Calculated properties

compound, space group, case, method, remark, result, expt.
trigonal V₃Si₅C₈, P3m1, -, r2SCAN, -, formation energy per atom -0.11 eV/atom, -
ferroelectric perovskite cadmium titanate, Pna2₁, -, PBEsol, -, computed electronic band gap 2.38 eV, "CdTiO3 (Pnma): band gap 2.8 eV (powder, diffuse reflectance)"
Rb2KYF6, Fm-3m, -, SevenNet-0 (machine-learned potential), without LO-TO splitting, highest phonon wavenumber at q = 0 (without LO–TO splitting) 486 1/cm, -
tetragonal NaBe₄As₃, P4/mmm, -, PBEsol, -, V/N 16.1 A^3/atom, -
trigonal LaCu₂As₂, P3̄m1, -, PBEsol, -, ρ_calc 7.052 g/cc; average distance from each atom to its closest neighbor 2.545 Å; unit cell dimension a 4.096 Å; c 6.741 Å; mean distance between the lanthanum site and the 6 closest atoms 3.020 Å, -
double perovskite strontium aluminum niobate, -, -, BEEF-vdW, doubtful, reciprocal of the direction-averaged inverse hole effective mass 1.192 m₀, -
orthorhombic ZnCd₇SeTe₇, Pmm2, -, LMBJ, -, computed electronic band gap 1.59 eV, -
Mn6CAs2, P-31m, at 10 GPa, PBEsol+DMFT, -, largest paramagnetic-state d-shell local moment at long times 0.555 Bohr magnetons; largest instantaneous d-shell moment m_inst 2.054 Bohr magnetons; quasiparticle mass enhancement 1.643, -
tetragonal Cs₂InF₅, P4/mmm, +1.5% biaxial strain in the (001) plane, GAM, -, strain energy per atom 0.691 meV per atom; mean in-plane stress σ∥ (positive = tensile) 0.456 GPa, -
monoclinic LiH₃O₂, C2/m, "+1.5% biaxial strain in the (001) plane, other dimensions held", r2SCAN-L, doubtful, reciprocal of the direction-averaged inverse hole effective mass 3.920 m₀, -
LuZrBi, P4/nmm, -, HSE06, -, V/N 25.7 A^3/atom, -
B1 yttrium nitride, -, -0.5% biaxial strain in the (111) plane, RS-DDH, -, computed electronic band gap 0.85 eV, unstrained YN (Fm-3m): band gap 1.5 eV
hexagonal RhAl₃, P6₃/mmc, -, PBEsol, doubtful: two programs disagree under PBEsol, n(193 nm) 1.326, -
orthorhombic beryllium silicon nitride, -, "+1.5% biaxial strain in the (001) plane, other dimensions held", HSE06, -, computed electronic band gap 6.55 eV, -
cubic UAgCu₄, F4̄3m, -, PET-OMat-S (machine-learned potential), not the ground state, V/N 15.2 A^3/atom, -
TaMoIr6, P-6m2, -, PBEsol, -, N(E) within ~0.2 eV of EF 0.471 states/eV per atom, -
Pb4ZnS5, R-3m, on the lattice of Pb4CdS5, PBEsol, doubtful: the gap is so narrow that the bands may be inverted, reciprocal of the direction-averaged inverse hole effective mass 0.141 m₀, -
IrAl8, I4/mmm, -1.5% biaxial strain in the (110) plane, r2SCAN, -, strain along the (110) plane normal 1.087 %, -
tetragonal PbHgSTe, I4̄m2, -, r2SCAN, -, ρ_calc 8.453 g/cc; average distance from each atom to its closest neighbor 2.924 Å; unit cell dimension a 6.104 Å; c 11.97 Å; mean distance between the mercury site and the 6 closest atoms 3.010 Å, -
monoclinic Sn₄Pb₂S₃Te₃, Pm, -, M11, doubtful, computed electronic band gap 3.73 eV, -
Zn4InGaO7, P63/mmc, -, PBEsol, -, incompressibility 157 GPa, -
monoclinic NiLi₂CuO₄, P2/m, -, r2SCAN, -, N(E) within ~0.2 eV of EF 0.260 states/eV per atom; spin polarization near the Fermi level 9.26 %; maximum local spin moment 0.914 Bohr magnetons, -
rhombohedral Sr₃RuO₆, R3̄, -, PBEsol, "doubtful: the average over energy may be far from the value at the Fermi level itself, and can even change the other way", N(E) within ~0.4 eV of EF 0.402 states/eV per atom, -
rhombohedral Mn₂Fe₂Ni₃, R3m, -, PBEsol, -, V/N 10.3 A^3/atom, -